Q: What does hybrid DFT (HSE06) give for the (010) surface of MgHg4Te5 (R3m) (9.2 Å film)?
A: The valence band maximum below the vacuum level is 5.52 eV.

Q: What does DFT-LDA give for HfZr3Co4Ni4In4 (P-43m)?
A: The DOS near EF (about ±0.4 eV) is 0.826 states/eV per atom, the degree of spin polarisation around EF is -5.23 % and the maximum spin magnetic moment on a single atom is 0.365 Bohr magnetons.

Q: What does DFT (r2SCAN) give for a neutral Ti vacancy (site 2 of 5) in Ti12ZnGa3 (P4/mmm) (32-atom cell)?
A: The DOS near EF (about ±0.4 eV) is 1.059 states/eV per atom.

Task: estimate the HSEsol result for orthorhombic V2Ni3 (Cmcm).
Answer: magnetic moment per atom 0.69 μB per atom

Q: What does DFT (r2SCAN) give for beta-NiC2O4 (remark: not the ground state)?
A: The lattice constant a is 5.294 Å, the unit cell dimension b is 4.966 Å and the cell length c is 5.995 Å.
In experiments on it, b = 5.168 Å (X-ray powder diffraction refinement, on the paper's own axes).

Task: estimate the hybrid DFT (HSE06) result for neutral sulfur on the tellurium site in trigonal ZrPtS3Te (P3m1) (24-atom cell, μi = μi(pure element)) (remark: doubtful: it includes the strain energy of another functional's geometry).
Answer: formation energy -0.27 eV

Task: estimate the DFT (r2SCAN) result for a thin (001)-oriented layer of Rh (around 9 Å in thickness).
Answer: E_vac − EF 5.12 eV

Task: estimate the r²SCAN+D3(BJ)-ATM result for a neutral S vacancy (site 2 of 5) in Ta2W3S5Se5 (Cm) (30-atom cell, from the pure elements).
Answer: formation energy 3.54 eV